[r2SCAN+rVV10] PdTa2Te6 [C2/m, #12], sheet, 2 layers thick: mean density of states in a window of roughly ±0.2 eV centred on EF = 0.239 states/eV per atom
[HSE06] Rb2LiAsO4 [P21, #4], Cs incorporated on the Rb sublattice (7-fold site), substitution level 1/8: theoretical max. energy gap near EF = 5.614 eV, theoretical HOMO-LUMO gap = 5.614 eV
[HSE06] BaCrO4 (barium chromate) [I41/amd, #141], (1 0 0) surface plane, d_slab = 7.8 Å: theoretical bandgap energy = 4.23 eV; vs experimental value: bulk BaCrO4 (Pnma): band gap 2.63 eV (powder, UV-visible diffuse reflectance)
[r2SCAN] ZrNiGe [P63mc], (11-20) surface, 8.1 Å film: theoretical bandgap energy = 0.00 eV
[HISS] MgCd4Se5 [I-4]: theoretical bandgap energy = 2.27 eV
[PET-OMat-S (machine-learned potential)] Sr2CuGe2 (0 1 0) [C2/m, #12], d_slab = 8.7 Å: surface energy γ = 0.71 J m⁻²
[r2SCAN+rVV10] HfTaNbC3 [P3m1, #156]: mean density of states in a window of roughly ±0.4 eV centred on EF = 0.387 states/eV per atom
[PBEsol] K2O6ICl [Pm, #6]: Debye temperature (elastic) = 229.5 K
[PBEsol+D3(BJ)] LiBa2CuP2 [P-6m2, #187], Cd incorporated on the Li sublattice, substitution level 1/4 (remark: doubtful: it includes the strain energy of another functional's geometry): substitution energy E_sub = 0.93 eV
[HSE06] Ni5As (1 1 0) [C2/m, #12], d_slab = 8.1 Å: mean density of states in a window of roughly ±0.2 eV centred on EF = 0.579 states/eV per atom
[rMS-RPBEl] CdAs2 [I4122], Ca substituting for Cd, 1 in 16 (remark: doubtful: it includes the strain energy of another functional's geometry): substitution energy E_sub = -1.66 eV
[PBEsol] Sc2Rh4ZnGa [P4/mmm], neutral Rh-on-Sc antisite (site 1 of 2), 32-atom cell, from the pure elements: defect formation enthalpy ΔHf = 2.81 eV
[r2SCAN] TaNbW2 [P4/mmm, #123], Zr incorporated on the Nb sublattice, substitution level 1/8: unit-cell edge length a = 3.231 Å, c-axis lattice parameter = 6.473 Å, avg. dopant–NN distance (8 neighbors) = 2.835 Å, change in average atomic volume = 0.603 %
[r2SCAN] anti-B-sesquioxide-type magnesium nitride, neutral Mg monovacancy (site 4 of 5), 45-atom simulation cell, Mg-rich chemical potentials: defect formation enthalpy ΔHf = 4.84 eV
[MS1] HSbS2 [P-1, #2], neutral S monovacancy (next to 1 H), 32-atom simulation cell, with respect to the elemental phases (remark: doubtful: it includes the strain energy of another functional's geometry): defect formation enthalpy ΔHf = 0.99 eV
[WC] Pd8Au [I4/mmm], (100) surface, 12.4 Å film (remark: doubtful: it includes the strain energy of another functional's geometry): surface energy γ = 2.01 J m⁻²
[HSE06] AgTlGeF6 [P312, #149]: unit-cell edge length a = 5.942 Å, c-axis lattice parameter = 5.582 Å
[HSE06] TiMo6Co [C2/m, #12], neutral Co on the Mo site (next to 2 Co, 10 Mo and 2 Ti), supercell of 24 atoms: mean density of states in a window of roughly ±0.4 eV centred on EF = 0.566 states/eV per atom, degree of spin polarisation around EF = 10.68 %, net spin magnetisation per cell = 8.857 Bohr magnetons, highest spin magnetic moment among all atomic sites = 2.149 Bohr magnetons
[r2SCAN] CoCu2Al [R3m], (11-20) surface, 5.2 Å film (remark: doubtful: it includes the strain energy of another functional's geometry): surface energy γ = 1.65 J m⁻²
[HSE06] Sr2ZnPAs (1 1 0) [Cmc21, #36], d_slab = 12.2 Å: electron affinity = 1.73 eV
[HSE06] In2AlTe4 [I-42m], neutral Al interstitial, 28-atom cell, from the pure elements (remark: doubtful: it includes the strain energy of another functional's geometry): defect formation enthalpy ΔHf = 1.03 eV
[PBEsol] Fr2WOCl5 [I4mm, #107], F incorporated on the O sublattice, substitution level 1/4 (remark: doubtful: the cell isn't fully relaxed): mean density of states in a window of roughly ±0.4 eV centred on EF = 0.445 states/eV per atom
[TM] ZrAuZn2 [Fm-3m]: mean density of states in a window of roughly ±0.2 eV centred on EF = 0.494 states/eV per atom, mean Fermi speed = 4.528 10⁵ m/s
[r2SCAN] Ca2MgPAs (1 1 0) [Cmc21, #36], d_slab = 12.2 Å: theoretical lowest direct band-gap energy E_dir = 1.228 eV